According to r²SCAN+rVV10, trigonal Li$_5$AuI$_6$ (P3m1) has a ΔH$_f$ of -1.09 eV/atom.
At the PBE+U level, orthorhombic CsCr$_2$F$_6$ (Imma) shows an average volume per atom of 16.9 Å³ per atom.
At the HSE level, rhombohedral K$_4$BeP$_2$ (R$\bar{3}$m) shows a theoretical lowest direct bandgap of 1.93 eV.
According to r²SCAN, cubic NaAl$_2$ (Fd$\bar{3}$m) has an average volume per atom of 20.5 Å³ per atom.
At the G₀W₀@r²SCAN level, monoclinic ordered RbAcSe$_{0.5}$S$_{1.5}$ (Pm) shows a theoretical E$_g$,dir − E$_g$ (G0W0, no excitonic effects) of 0.00 eV.
According to r²SCAN, cubic Cs$_2$KRhF$_6$ (Fm$\bar{3}$m) has an average volume per atom of 18.6 Å³ per atom.
According to r²SCAN+U, monoclinic BeMnCl$_4$ (Pc) has a site magnetic moment (max.) of 4.37 μB, a saturation magnetization of 0.00 T and an E(lowest non-FM order) − E(FM) of -1 meV per magnetic atom.
Experiment gives SnCl2 (Pnma) a band gap of 3.9 eV (300 K, diffuse reflectance). According to G₀W₀@r²SCAN, cotunnite-type tin(II) chloride (Pnma) has a minimum direct gap from r²SCAN-based G₀W₀ of 4.98 eV and an offset of the smallest direct gap above the band gap in G0W0 starting from r2SCAN of 0.22 eV.
According to r²SCAN, Ca4Mn3RuSi4 (P-4m2) (remark: the magnetic order is undecided) has a total magnetic moment per atom of 0.22 μ_B/atom.
Experiment gives GaAl3O6 (alloy, R-3c) a band gap of 7.88 eV (film, XPS energy-loss onset). At the HSE level, GaAl3O6 (R-3) shows a theoretical E$_g$ of 6.89 eV.
According to r²SCAN+U, monoclinic AlCrF$_5$ (C2/c) has a theoretical lowest direct bandgap of 2.63 eV.
According to r²SCAN, Li$_6$VCl$_8$ Suzuki phase has a total magnetic moment per atom of 0.00 μ_B/atom.
According to r²SCANh, orthorhombic ordered Mg$_{0.75}$Zn$_{0.25}$S (Cmmm) has a ΔH$_f$ of -1.45 eV/atom.
At the r²SCAN+U+rVV10 level, VF3 (R-3c) shows a current spin polarization along the optimal direction of 0.0 %, a maximal altermagnetic spin-splitting energy of 0.00 eV, an average altermagnetic spin splitting of 0.000 eV and an E(lowest non-altermagnetic order) − E(lowest altermagnetic order) of -12.0 meV per magnetic atom.
At the DFT-LDA level, hexagonal SrB$_2$C$_6$ (P6/mmm) shows a density of 2.79 g cm⁻³ and an electronic density of states at the Fermi level N(E$_F$) of 0.033 per eV per atom.
At the GGA-PBE level, orthorhombic Cs$_2$TiS$_3$ (Cmcm) shows a theoretical lowest direct bandgap of 1.30 eV.
In experiments on SrGeO3 (Pm-3m), the smallest direct gap is 3.5 eV (cubic perovskite). In experiments on SrGeO3 (triclinic, P-1), the density is 4.47 g/cm³ (direct density measurement). At the HSE level, cubic perovskite strontium germanate shows a theoretical lowest direct bandgap of 2.81 eV, a density of 6.32 g cm⁻³ and an E$_{hull}$ (compound itself excluded from the hull) of 123 meV atom⁻¹.
According to HSE, Cs2AgAuCl6 (P4/mmm) has a theoretical E$_g$ of 0.00 eV.
According to r²SCAN+U+rVV10, Rb2CuFeCl6 (C2/m) has a theoretical lowest direct bandgap of 0.84 eV.
At the GGA-PBE level, tetragonal LiFe$_2$P$_2$ (I4/mmm) shows a ΔH$_f$ of -0.63 eV/atom.
At the r²SCAN level, trigonal ordered LiSr$_{0.5}$Ca$_{0.5}$Bi (P$\bar{3}$m1) shows an average volume per atom of 27.7 Å³ per atom.
According to GGA-PBE, TaOsIr2 (P4/mmm) has a total magnetic moment per atom of 0.00 μ_B/atom.
At the r²SCAN level, monoclinic CrMn$_3$P$_4$ (Pm) shows a site magnetic moment (max.) of 3.07 μB, a saturation magnetization of 0.02 T, a modulus of the electron spin polarization P(E$_F$) of 13 % and an E(lowest non-FM order) − E(FM) of -8 meV per magnetic atom.
According to r²SCAN+rVV10, orthorhombic PrBO$_3$ (praseodymium borate) (Pnma) has a density of 5.58 g cm⁻³ and an E$_{hull}$ (compound itself excluded from the hull) of -88 meV atom⁻¹.